ZrO2 [Pbcn] / r2SCAN meta-GGA / volume: 12.4 Å³/atom; vs experiment: ZrO2 (P21/c): volume = 11.70 Å³/atom (diffraction)
Cu2SrO4 [I4_1/amd] / HSE06 hybrid DFT / volume: 13.9 Å³/atom
CdHgTe2 [I-42d] / r²SCAN+rVV10 / volume: 34.7 Å³/atom
Zr3O3N2 [P-1] / r2SCAN meta-GGA / energy of formation: -2.87 eV/atom
Mg2Li2O3 [R-3m] / HSE06 hybrid DFT / calculated band gap: 6.66 eV
Rb3NbO4 [Pnma] / r2SCAN meta-GGA / volume: 21.7 Å³/atom
Zn4Ni3Ta3K6As10 [P-4m2] / r²SCAN+rVV10 / volume: 22.3 Å³/atom
η-Ni6Mo6C / r2SCAN meta-GGA / density: 9.84 g/cm³ / energy above competing phases: -5 meV/atom / cohesive energy: 5.39 eV/atom / states at Fermi level: 0.96 per eV per atom
Ti9Ca10H4O26 [Pm] / r²SCAN+U / energy of formation: -3.08 eV/atom
NbTa5Cs6BrF35 [P1] / r²SCAN+rVV10 / shear modulus: 7 GPa / Young's modulus: 17 GPa
V7Nb5O30 [Pm] / r²SCAN+rVV10 / energy of formation: -2.65 eV/atom
delta-MoN [P6_3mc] / r2SCAN meta-GGA / density: 9.09 g/cm³ / cohesive energy: 5.72 eV/atom / states at Fermi level: 0.34 per eV per atom; vs experiment: MoN (hexagonal): density = 9.18 g/cm³ (theoretical density)